Calculated properties

| formula | symmetry | case | functional | remark | result | experiment |
|---|---|---|---|---|---|---|
| Al3N2As | Cmc2_1 | (001) in-plane biaxial strain of +1.5% | TM | - | average volume per atom 13.6 Å³ per atom | - |
| Pb2BaCs2Te4 | C2/m | - | PBEsol | - | directional harmonic mean hole mass ⟨1/mh*⟩⁻¹ 1.044 m₀ | - |
| Ni3PdCo | Imm2 | uniaxial strain ∥ [001]: +2.4%, transverse dimensions constant | PBEsol | - | average nearest-neighbor distance ⟨dNN⟩ 2.461 Å; shortest Co–X distance (X in the first shell) 2.425 Å; first-shell Co bond distance (max.) 2.857 Å | - |
| orthorhombic iron disilicide | - | - | OFR2 | - | directional harmonic mean hole mass ⟨1/mh*⟩⁻¹ 0.257 m₀ | hole mass 0.9 m_e (multi-band fit to Udono's measured conductivity) |
| TaV2N3 | R32 | - | PBEsol | - | C33 902.7 GPa; C44 261.4 GPa; Poisson's ratio (Voigt–Reuss–Hill average) 0.211; polycrystalline longitudinal sound velocity 8.419 km s⁻¹; vt (polycrystal) 5.094 km s⁻¹; ΘD (elastic) 800.4 K | - |
| ZrBaAs2 | P6_3/mmc | - | PBEsol | - | average volume per atom 25.8 Å³ per atom | - |
| InSc2YC | P4/mmm | - | MACE-MPA-0 (machine-learned potential) | - | average volume per atom 20.4 Å³ per atom | - |
| CrTi3Se8 | P-3m1 | - | LDA | - | near-Fermi-level density of states (DOS, window half-width ≈ 0.4 eV) 0.382 states/eV per atom; spin polarization near the Fermi level 38.43 %; largest atomic spin magnetic moment 2.682 μB | - |
| KLi3S2 | R-3m | - | PBEsol | without LO-TO splitting | highest phonon wavenumber at q = 0 (without LO–TO splitting) 457 1/cm | - |
| C40 TiSi2 | P6222 | - | r2SCAN-L | - | near-Fermi-level density of states (DOS, window half-width ≈ 0.2 eV) 0.395 states/eV per atom | - |
| Nb3TiGe2Sn2 | P3m1 | - | PBEsol | - | calculated energy gap 0.00 eV | - |
| tetramanganese nitride | Pm-3m | uniaxially strained by -1.6% along [111] | MACE-MPA-0 (machine-learned potential) | - | average volume per atom 10.4 Å³ per atom | unstrained Mn4N (Pm-3m): volume 11.57 Å³/atom (diffraction) |
| ordered Co2Ge0.5Si0.5 | P4/mmm | - | MS-B86bl | - | net magnetic moment μ 0.34 μB/atom | - |
| Zn4CdMgTe6 | Cm | - | HSE06 | - | calculated minimum direct band gap 2.187 eV | - |
| Ga3Ag4MgCa2 | P-4m2 | - | PBEsol+D3(BJ) | - | near-Fermi-level density of states (DOS, window half-width ≈ 0.2 eV) 0.470 states/eV per atom | - |
| montroydite (mercuric oxide) | - | uniaxial strain ∥ [100]: +1.5%, transverse dimensions constant | rev-vdW-DF2 | - | directional harmonic mean hole mass ⟨1/mh*⟩⁻¹ 1.271 m₀; energy relative to the unstrained structure 1.086 meV per atom; tension-positive uniaxial stress 1.728 GPa | - |
| In3Ga2As5 | C2 | +2.4% biaxial strain in the (100) plane | r2SCANh | - | calculated minimum direct band gap 0.484 eV | - |
| SnGeSeTe | R3m | - | mBJ | - | calculated minimum direct band gap 0.601 eV | - |
| Rh7Au | Fm-3m | uniaxially strained by -2.4% along [110] | PBEsol | - | near-Fermi-level density of states (DOS, window half-width ≈ 0.2 eV) 1.596 states/eV per atom; energy relative to the unstrained structure 10.01 meV per atom; tension-positive uniaxial stress -10.14 GPa | - |
| NbSTe | Cm | - | r²SCAN | doubtful: it includes the strain energy of another functional's geometry | enthalpy of formation -0.86 eV/atom | - |
| InPd4 | Imma | in the unit cell of Au4In | PBEsol | - | near-Fermi-level density of states (DOS, window half-width ≈ 0.2 eV) 0.916 states/eV per atom | - |
| AlCoMnTa | F-43m | (110) in-plane biaxial strain of +1.6% | HSE06 | - | calculated energy gap 1.32 eV | - |
| Ga2Ni4CdMg | Cmmm | - | r²SCAN | - | enthalpy of formation -0.20 eV/atom | - |
| Co3Pt | Pm-3m | - | WC | - | calculated energy gap 0.00 eV | - |